Simulation summary

1. tetragonal SrCaCu2F8 (space group I-4): r2SCAN upper limit of the phonon spectrum 544 cm^-1, highest zone-centre LO frequency 544 cm^-1, phonon band center 246 cm^-1, TD derived from the average phonon frequency 471 K, widest phononic band gap 24 cm^-1, zero-point energy 45.7 meV/atom
2. SrCa2SbN (space group P4/mmm), electrons: r²SCAN with spin–orbit coupling (remark: The undoped crystal's own electrons and holes change the coefficient by 10 μV/K or more up to 10¹⁸ per cm³ at 600 K and up to 10¹⁹ at 900 K, and the second set's often at heavier doping and lower temperature too. Those values hang on the gap, and on giving electrons and holes the same relaxation time. r2SCAN usually makes a gap too narrow. HSE06 gives these bands a gap of 0.87 eV) S (300 K, doping 1e+18 cm⁻³) -401 μV K⁻¹, S (300 K, doping 1e+19 cm⁻³) -212 μV K⁻¹, S (300 K, doping 1e+20 cm⁻³) -71 μV K⁻¹
3. monoclinic AgCrP2Se6 (space group C2): r²SCAN+rVV10 upper limit of the phonon spectrum 496 cm^-1, phonon band center 187 cm^-1, TD derived from the average phonon frequency 358 K, widest phononic band gap 114 cm^-1, zero-point energy 34.7 meV/atom, specific heat capacity at constant volume cV (T = 298 K) 0.327 J/(g K)
4. cubic Ca6NbO8 (space group Fm-3m): PBEsol+U (remark: without LO-TO splitting) highest-frequency Γ mode without LO–TO splitting 592 cm^-1
5. cubic Ag3VTe4 (space group P-43m): r²SCAN+rVV10 and r²SCAN largest thickness-shear coupling k² 5.8 %, highest transverse thin-film piezoelectric coefficient e31,f 0.27 C/m², maximum energy harvesting figure of merit 0.84 GPa
6. double perovskite Sr2GdRuO6, at 600 K: r2SCAN median free path of the heat carriers 11 nm, median group velocity of heat-carrying phonons 2.8 km s⁻¹, median τph (heat carriers) 3.7 ps
7. Mg2SiO4 (space group Fd-3m): r2SCAN shortest Si–O distance 1.66 angstrom, shortest Mg–O distance 2.06 angstrom
8. langasite-type Sr3Fe3SbSi2O14: HSE06 clamped-ion dielectric permittivity ε(∞) 3.33, refractive index (RI) 1.82, birefringence Δn 0.043, optical reflectivity at photon energies below Eg 0.085, electronic polarizability 32.4 Å³ per formula unit
9. tetragonal SrPd2SnSi (space group P4/nmm): r2SCAN electron–phonon coupling constant λ 0.67, relative contribution of the three lowest phonon branches to λ 42 %, superconducting Tc 2.2 K, anisotropic superconducting transition temperature 3.0 K, superconducting transition temperature from the McMillan formula 2.5 K, Allen-Dynes superconducting critical temperature 2.6 K
10. glaserite-type tripotassium sodium diselenate: r2SCAN average volume per atom 15.8 A^3/atom [measured: volume 16.29 Å³/atom (diffraction)]
11. orthorhombic Cd3Zn2TeSe4 (space group Imm2), electron carriers: HSE06 with spin–orbit coupling (PF/τ)_max (300 K) 1.3 ×10¹⁰ W/(m K² s), (PF/τ)_max (600 K) 3.7 ×10¹⁰ W/(m K² s), (PF/τ)_max (900 K) 6.6 ×10¹⁰ W/(m K² s)
12. MgZnO2 (space group R-3m), holes: r²SCAN with spin–orbit coupling S (900 K, doping 1e+18 cm⁻³) 920 μV K⁻¹, S (900 K, doping 1e+19 cm⁻³) 721 μV K⁻¹, S (900 K, doping 1e+20 cm⁻³) 523 μV K⁻¹, S (900 K, doping 1e+21 cm⁻³) 327 μV K⁻¹